Computed values

Task: estimate the revTPSS result for a sheet of 2H-WS2 [P63/mmc] (2 layers).
Answer: ionization energy 5.39 eV
When WS2 (R3m) is measured, the ionisation energy is 5.74 eV (film, 1 layer).

Task: estimate the PET-OMAD-S (machine-learned potential) result for Al$_3$As$_8$Ga$_2$In$_3$ [No. 6].
Answer: Voigt–Reuss–Hill shear modulus 30.00 GPa, E$_{Hill}$ 77.25 GPa, max. Γ phonon freq. (computed cell) 342.9 cm^-1 and energy relative to the composition-weighted average of In$_3$Ga$_5$As$_8$ and In$_3$Al$_5$As$_8$ in their Amm2 forms 0.260 meV/atom

Q: What does DFT-r2SCAN give for As$_4$GeMg$_2$Si [No. 82]?
A: The calculated band gap is 1.45 eV.

Task: estimate the AM05 result for O at the N position ($\mathrm{O_{N}}$) in ordered Sc$_{0.5}$Al$_{0.5}$N [No. 166] (1 of 14 replaced) (remark: doubtful: it includes the strain energy of another functional's geometry).
Answer: energy of substitution -2.24 eV

Q: What does DFT (LDA) give for Ga$_2$S$_3$ [No. 44]?
A: The volume per atom is 20.6 Å³/atom.
When Ga2S3 (Cc) is measured, the volume is 21.34 Å³/atom (294 K, diffraction).

Q: What does DFT-PBEsol give for a neutral missing Te atom ($\mathrm{V_{Te}}$) (next to 3 Sb) in a sheet of BiMnSbTe$_4$ (28 atoms per supercell) (remark: doubtful: the moment doesn't fit the electron count, so bands are partly filled on this k-mesh)?
A: The cell spin magnetic moment is 19.56 Bohr magnetons and the maximum site-projected spin moment is 4.016 Bohr magnetons.

Task: estimate the DFT-PBE result for the (1 0 0) Ge$_2$IrNi surface [No. 31] (7.3 Å thin film).
Answer: mean nearest-neighbour distance 2.400 Å, separation of the film's two opposite outermost atomic planes 5.608 Å and smallest interatomic separation 2.359 Å

Task: estimate the DFT-PBE result for the (10$\bar{1}$0) Al$_6$As$_5$P surface [No. 157] (6.0 Å thin film).
Answer: mean nearest-neighbour distance 2.432 Å, separation of the film's two opposite outermost atomic planes 4.442 Å and smallest interatomic separation 2.408 Å

Q: What does DFT-HSE06 give for Mg$_2$N$_3$P$_5$Si$_4$Zn$_2$ [No. 1]?
A: The calculated band gap is 1.97 eV.

Task: estimate the HSE06@PBE result for a 2D slab of SSb$_2$SeTe [No. 160] (3 layers thick) (remark: doubtful).
Answer: electron affinity (EA) 4.30 eV

Q: What does DFT-r2SCAN give for GeSi3 [P3m1]?
A: The lattice parameter a is 3.868 Å and the unit-cell parameter c is 25.58 Å.

Task: estimate the DFT-PBEsol result for a neutral W vacancy in WCrO4 [P-421m] (24-atom cell).
Answer: mean radial displacement of the defect's first coordination shell (positive outward) 0.103 Å and maximum host-atom displacement 0.251 Å